Calculated properties

Q: What does PBEsol give for Ru2Co4PtGe2Si2 (P3m1)?
A: The density of states within about 0.4 eV of the Fermi level is 0.952 states/eV per atom, the spin polarisation near the Fermi level is -5.51 % and the largest spin moment on one atom is 1.130 μB.

Task: estimate the AM05 result for the (010) surface of Fe3CoPdNi (Amm2) (5.5 Å film).
Answer: largest spin moment on one atom 3.065 μB

Q: What does PBEsol give for tetragonal NiRu intermetallic (P4/mmm)?
A: The resistivity times mean free path, ρλ (along c) is 4.595 10⁻¹⁶ Ω m² and the energy of mixing from Ni and Ru in the Fm-3m structure is 104.4 meV/atom.

Q: What does WC give for the (11-20) facet of rhombohedral CsK3Cl4 (cesium potassium chloride) (R-3m) (4.6 Å thick film)?
A: The electron affinity is 0.51 eV.

Task: estimate the PBEsol result for the (11-20) facet of rhombohedral InAlO3 (indium aluminum oxide) (R3m) (6.5 Å thick film).
Answer: electron affinity 4.87 eV

Task: estimate the PBEsol result for A15 AlNb3.
Answer: density of states within about 0.4 eV of the Fermi level 1.267 states/eV per atom

Task: estimate the PBE result for a two-dimensional crystal of 3R-S2Ta (2 ML).
Answer: work function 5.97 eV
Experiment gives S2Ta (P63/mmc) a work function of 5.6 eV.

Task: estimate the r2SCAN result for the (100) surface of NbWCr2N2 (P4/nmm) (4.5 Å film) (remark: doubtful).
Answer: density of states within about 0.2 eV of the Fermi level 0.968 states/eV per atom